Computed values

When orthorhombic indium niobate (No. 63) is calculated with r2SCAN, the atomic volume is 14.8 Å3/atom. Measurements on InNbO4 (P2/c) find a volume of 11.96 Å³/atom (diffraction).

When Ta2Co (I4/mcm) is calculated with EAM (force field) (remark: without LO-TO splitting), the highest Γ-point phonon frequency is 304 1/cm.

When tetragonal rubidium tetrabromopalladate (No. 139) is calculated with DSH, the calculated E<sub>gap</sub> is 4.79 eV.

We ran HSE06 on TaRu2Al (Fm-3m) (on the lattice of TaCo2Al) and found that its min. optical phonon freq. at Γ (imag. as negative) is 221.8 1/cm.

We ran HSE06 on tetragonal AsGeTi (No. 107) (remark: without LO-TO splitting) and found that its highest Γ-point phonon frequency is 258 1/cm.

We ran r2SCAN on tetragonal RuIn<sub>2</sub> intermetallic (No. 123) and found that its atomic volume is 21.1 Å3/atom.

We ran PBEsol on tetragonal Ti<sub>2</sub>Co<sub>3</sub>NiAl<sub>6</sub> intermetallic (No. 107) (external pressure of 3 GPa) and found that its atomic volume is 12.6 Å3/atom.

When La5P4As (Immm) is calculated with SevenNet-l3i5 (machine-learned potential), the bulk modulus B<sub>0</sub> is 72 GPa.

We ran r2SCAN on orthorhombic platinum digermanide (No. 58) (uniaxial strain ε = +2.4% along [001]) and found that its min. optical phonon freq. at Γ (imag. as negative) is 80.74 1/cm.

We ran LAK on triclinic BiBr<sub>2</sub>S<sub>2</sub>Sb (No. 2) (remark: doubtful: it includes the strain energy of another functional's geometry) and found that its ΔH<sub>f</sub> is -0.63 eV per atom.

When B2 InRh (biaxial ε<sub>∥</sub> = -0.8%, (110) plane) is calculated with HSE06, the DOS within ~0.2 eV of E<sub>F</sub> is 0.428 states/eV per atom, the average Fermi velocity is 5.158 10⁵ m/s, the E<sub>strain</sub> is 1.915 meV/atom and the direction-averaged in-plane stress σ<sub>ip</sub> (positive for tension) is -2.238 GPa.

When PdNi2Ge4 (R-3m) (+1.5% biaxial strain in the (0001) plane) is calculated with PET-OMat-S (machine-learned potential), the E<sub>strain</sub> is 4.698 meV/atom and the direction-averaged in-plane stress σ<sub>ip</sub> (positive for tension) is 3.093 GPa.

When epsilon-indium monoselenide (No. 187) (-3% axial strain along [0001] at fixed cross-section) is calculated with M06-HF, the calculated minimum vertical band gap is 5.694 eV. Experimentally, unstrained InSe (P-6m2) has a band gap of 1.31 eV (4 K, near-band-edge photoluminescence peak).

When monoclinic KRbS<sub>4</sub>Sb<sub>2</sub> (No. 5) (biaxial ε<sub>∥</sub> = +0.8%, (001) plane) is calculated with HSE06, the calculated E<sub>gap</sub> is 2.48 eV.

We ran PBEsol on tetragonal Mo<sub>2</sub>RhPt intermetallic (No. 123) and found that its DOS within ~0.2 eV of E<sub>F</sub> is 0.711 states/eV per atom, its average Fermi velocity is 4.730 10⁵ m/s, its Hill shear modulus is 169.5 GPa, its Hill Young's modulus E<sub>H</sub> is 428.6 GPa, its elastic stiffness constant C<sub>11</sub> is 435.4 GPa and its elastic stiffness constant C<sub>12</sub> is 272.0 GPa.

We ran LDA on ZnBr3 (C2) (remark: doubtful: it includes the strain energy of another functional's geometry) and found that its ΔH<sub>f</sub> is -0.94 eV per atom.

We ran HSE06 on WNi3Mg2 (P4/mmm) and found that its elastic stiffness constant C<sub>33</sub> is 176.3 GPa, its elastic stiffness constant C<sub>44</sub> is 96.88 GPa, its Poisson's ratio ν<sub>H</sub> in the Hill approximation is 0.278, its longitudinal acoustic velocity (polycrystalline average) is 5.193 km s⁻¹, its shear sound speed (polycrystalline) is 2.881 km s⁻¹ and its Debye temperature Θ<sub>D</sub> from the average sound velocity is 403.2 K.

We ran PBEsol on cubic Pt<sub>7</sub>Al intermetallic (No. 225) and found that its ΔH<sub>f</sub> is -0.35 eV per atom.

We ran HSE03 on cristobalite-type BPO4 (I-4) (at 8 GPa) and found that its calculated minimum vertical band gap is 10.28 eV.

We ran PBEsol on orthorhombic FrNbS<sub>2</sub>Se<sub>2</sub>Tl<sub>2</sub> (No. 42) and found that its conduction-band effective mass is 0.55 mₑ.

We ran HSE06 on tetragonal Ta<sub>4</sub>W<sub>3</sub> intermetallic (No. 139) (remark: without LO-TO splitting) and found that its highest Γ-point phonon frequency is 192 1/cm.

We ran r2SCAN on tetragonal zirconium scandium vanadium germanide (Zr<sub>3</sub>ScV<sub>4</sub>Ge<sub>4</sub>) (No. 107) and found that its crystal density is 6.671 g cm⁻³, its mean nearest-neighbour distance is 2.646 angstrom, its lattice constant a is 5.268 angstrom, its cell length c is 14.58 angstrom and its ⟨d<sub>NN</sub>⟩ (Sc site, 5-fold coordination) is 2.781 angstrom.

We ran PBEsol on AlN<sub>2</sub>Ti<sub>3</sub> MAX phase (remark: without LO-TO splitting) and found that its highest Γ-point phonon frequency is 587 1/cm.

When cubic cesium magnesium tin chloride (Cs<sub>2</sub>MgSnCl<sub>6</sub>) (No. 225) is calculated with r2SCAN, the atomic volume is 30.0 Å3/atom.